DFT results

When the (010) face of Ag$_2$HgSnS$_3$Te (Cm, monoclinic) (16.3 Å film) is calculated with PBEsol, the calculated VBM–CBM gap is 0.57 eV.
When FrLuS$_2$ (R$\bar{3}$m, rhombohedral) is calculated with HSE06, the V/N is 28.8 Å³ per atom.
When MgSnGe$_2$O$_7$ (C2, monoclinic) is calculated with r2SCAN, the ΔE$_f$ is -2.04 eV/atom.
We ran PBEsol on the (001) face of Au$_8$AgIn$_2$ (Immm, orthorhombic) (5.9 Å film) (remark: doubtful) and found that its work function is 4.82 eV.
We ran HSE03 on the (001) face of CrIrCo$_2$ (Cmcm, orthorhombic) (4.0 Å film) and found that its net spin moment is 1.92 μB per atom.
When Ru$_2$PtNiAl$_4$ (P4/mmm, tetragonal) is calculated with r2SCAN+rVV10, the electronic DOS in a window of about ±0.4 eV centered on the Fermi energy is 0.288 states/eV per atom.
When the (100) face of ordered In$_{0.2}$Ga$_{0.2}$Al$_{0.6}$P (Imm2, orthorhombic) (5.9 Å film) is calculated with PBEsol, the E$_{vac}$ − E$_{CBM}$ is 5.14 eV.
When the (110) surface of AgZn2Ga (P4/mmm) (7.2 Å film) is calculated with LDA, the electronic DOS in a window of about ±0.2 eV centered on the Fermi energy is 0.287 states/eV per atom.
When a sheet of AlTe (C2/m) (1 layer) is calculated with r2SCAN+D3(BJ), the cleavage energy is 0.22 J m-2.
We ran HSE12 on the (10$\bar{1}$0) face of RuCoCu (P$\bar{3}$m1, trigonal) (6.7 Å film) and found that its calculated VBM–CBM gap is 0.00 eV.
We ran WC on NbW$_2$Mo (Fm$\bar{3}$m, cubic) and found that its electronic DOS in a window of about ±0.2 eV centered on the Fermi energy is 0.398 states/eV per atom and its average electron speed at the Fermi level is 7.761 10⁵ m/s.
We ran HSE12s on Sc$_3$SiTe$_2$ (C2/m, monoclinic) and found that its electronic DOS in a window of about ±0.4 eV centered on the Fermi energy is 0.329 states/eV per atom.
When a neutral vacancy on the Se sublattice (v$_{Se}$) (site 1 of 3) in Mo$_3$VSe$_3$Te$_5$ (P3m1, trigonal) (36-atom cell, from the pure elements) is calculated with SevenNet-0 (machine-learned potential) (remark: doubtful: it includes the strain energy of another functional's geometry), the energy of formation is 1.06 eV.
When the (100) face of PtTe$_5$ (Cmmm, orthorhombic) (8.2 Å film) is calculated with optB86b-vdW, the work function is 4.82 eV.
When the (11$\bar{2}$0) face of ordered In$_{0.5}$GaAl$_{0.5}$O$_3$ (R$\bar{3}$, rhombohedral) (7.8 Å film) is calculated with TM, the IP is 7.26 eV.
We ran DD-r2SCANH on S substituting for O (S$_{O}$) (next to 4 Al) in MgAl$_2$O$_4$ (magnesium aluminium oxide) (Cmcm, orthorhombic) (2.5% S) and found that its calculated largest eigenvalue gap in the neighborhood of the Fermi level is 8.126 eV and its calculated energy of the lowest unoccupied state relative to the highest occupied state is 8.126 eV.
When La2Cu2O5 (P42/m) is calculated with r2SCAN+SOC, the electronic DOS in a window of about ±0.4 eV centered on the Fermi energy is 0.364 states/eV per atom.
When the (100) face of Rh$_4$Ni$_5$ (I4/mmm, tetragonal) (11.6 Å film) is calculated with HSE06, the work function is 4.13 eV.
When the (100) surface of Co2NiAl5 (I4mm) (7.9 Å film) is calculated with PBEsol, the electronic DOS in a window of about ±0.2 eV centered on the Fermi energy is 0.556 states/eV per atom.
We ran r2SCAN on the (100) face of Fe$_4$Co$_3$ (I4/mmm, tetragonal) (4.2 Å film) and found that its work function is 3.84 eV.
When a neutral vacancy on the Mg sublattice (V$_{Mg}$) (site 1 of 2) in Mg$_2$Cd$_2$Zn$_3$O$_7$ (R3m, rhombohedral) (42-atom cell, from the pure elements) is calculated with PBEsol, the energy of formation is 8.11 eV.
We ran SevenNet-0+D3(BJ) (machine-learned potential) on Ti$_3$Ni$_2$Pt$_2$Bi$_4$ (C2, monoclinic) and found that its ΔE$_f$ is -0.38 eV/atom.
We ran LDA on KAg$_3$ZrS$_4$ (P$\bar{4}$3m, cubic) and found that its ΔE$_f$ is -0.85 eV/atom.
We ran MS-B86bl on Cd substituting for Au (next to 8 Au, 3 In and 1 Pd) in PdAu3In2 (C2/m) (1 in 18) and found that its electronic DOS in a window of about ±0.4 eV centered on the Fermi energy is 0.312 states/eV per atom.
When Se8TeO3 (C2) is calculated with r2SCAN+rVV10, the median energy of optical transitions is 3.672 eV.
We ran vdW-DF3-opt1 on the (0001) face of Au$_3$Cu$_3$Ga (P6$_3$/m, hexagonal) (6.7 Å film) (remark: doubtful: it includes the strain energy of another functional's geometry) and found that its surface formation energy is 1.17 J m-2.
When Mg$_2$Cd$_4$SeTe$_5$ (Pmm2, orthorhombic) is calculated with r2SCAN+rVV10, the calculated largest eigenvalue gap in the neighborhood of the Fermi level is 1.584 eV and the calculated energy of the lowest unoccupied state relative to the highest occupied state is 1.584 eV.
We ran PET-OMat-S (machine-learned potential) on Y$_4$PdZn$_2$Al (R$\bar{3}$m, rhombohedral) and found that its second-order elastic constant C$_{44}$ is 26.72 GPa, its Hill-averaged Poisson ratio is 0.312, its longitudinal sound velocity v$_l$ (polycrystalline) is 4.311 km s⁻¹, its polycrystalline shear wave velocity is 2.255 km s⁻¹ and its Θ$_D$ (elastic) is 265.1 K.
We ran HSE06 on the (100) face of YSc$_2$Sb$_3$ (I4/mmm, tetragonal) (6.3 Å film) and found that its work function is 4.11 eV.
We ran MACE-MPA-0 (machine-learned potential) on orthorhombic copper germanium selenide and found that its V/N is 22.2 Å³ per atom. Measurements on Cu2GeSe3 (Cc) find a volume of 21.48 Å³/atom (293 K, diffraction).
We ran PET-OMat-S (machine-learned potential) on the (111) face of cubic titanium trialuminide (4.6 Å film) and found that its surface formation energy is 1.19 J m-2.
When a neutral Ga vacancy (next to 1 As and 3 P) in In2GaP2As (Pm) (24-atom cell, from the pure elements) is calculated with r2SCAN (remark: doubtful), the energy of formation is 4.30 eV.